Computed values

formula  symmetry  case  functional  result  observed
Al7SrCaGe  P4mm  -  PET-OMat-S (machine-learned potential)  formation energy -0.24 eV/atom  -
Ta2SbVO10  Pm  -  PBE  mean electron effective mass 0.83 m_e  -
O3-ScNaO2  -  (0001) plane strained biaxially by +1.5%  PBEsol  volume 11.9 Å³/atom  unstrained ScNaO2 (R-3m): volume = 11.77 Å³/atom (diffraction)
Al3As2Sb  I-4m2  -  MACE-MPA-0 (machine-learned potential)  volume 25.3 Å³/atom  -
WO2Br2  Pmma  +1% uniaxial strain along [100]  rev-vdW-DF2  hole mass (harmonic mean over directions) 1.179 m_e; energy relative to the unstrained cell 1.559 meV/atom; uniaxial stress, positive in tension 2.120 GPa  -
Mn2CoAgSb2  R3m  -2% uniaxial strain along [11-20]  vdW-DF-C09  density of states within about 0.2 eV of the Fermi level 0.340 states/eV per atom; spin polarisation near the Fermi level 74.10 %; largest spin moment on one atom 4.048 μB  -
hexagonal-diamond Ge  P6_3/mmc  (10-10) plane strained biaxially by +1.2%  r2SCAN  energy relative to the unstrained cell 3.773 meV/atom; mean in-plane stress, positive in tension 1.944 GPa  -
Li6MgCl8  Fm-3m  -  PBE+D4  hole mass (harmonic mean over directions) 1.110 m_e  -
ordered Li4Si0.5Ge0.5O4  Amm2  [010] axis strained uniaxially by +1%  PET-MAD-S 1.6 (machine-learned potential)  energy relative to the unstrained cell 0.429 meV/atom; uniaxial stress, positive in tension 1.463 GPa  -
HfGeO4  R-3m  -  PBEsol  hole mass (harmonic mean over directions) 0.959 m_e  -
CuAu-ordered InGaP2  P-4m2  -  PBE  shear modulus (Hill average) 39.15 GPa; Young's modulus (Hill average) 98.24 GPa; elastic constant C11 125.6 GPa; elastic constant C12 24.40 GPa; elastic constant C13 49.04 GPa  -
ordered Hf0.5Zr0.5O2  P-4m2  (110) plane strained biaxially by +1.6%  PBEsol  lattice constant a 3.586 Å; lattice constant c 5.237 Å; density 8.230 g/cm³; mean distance to the nearest neighbour 2.066 Å; shortest distance from Hf to its first shell of neighbours 2.060 Å; longest distance from Hf to its first shell of neighbours 2.060 Å  -
MoTaO4  Pm  -  rev-vdW-DF2  density 7.891 g/cm³; mean distance to the nearest neighbour 2.053 Å; lattice constant a 5.033 Å; lattice constant b 2.900 Å; lattice constant c 5.192 Å; β of the conventional cell 108.8 °  -
Fe2BiLaO6  R3  (11-20) plane strained biaxially by -4.5%, remaining dimensions unchanged  PBE  largest spin moment on one atom 3.552 μB; energy relative to the unstrained cell 47.12 meV/atom; mean in-plane stress, positive in tension -14.66 GPa  -
ordered Hf0.25Ti0.75O2  C2/m  (100) plane strained biaxially by +3%  HSE06  calculated band gap 3.33 eV  -
zinc-blende GaN  -  -  GFN1-xTB (tight binding)  volume 12.9 Å³/atom  GaN (P63mc): volume = 11.52 Å³/atom (diffraction)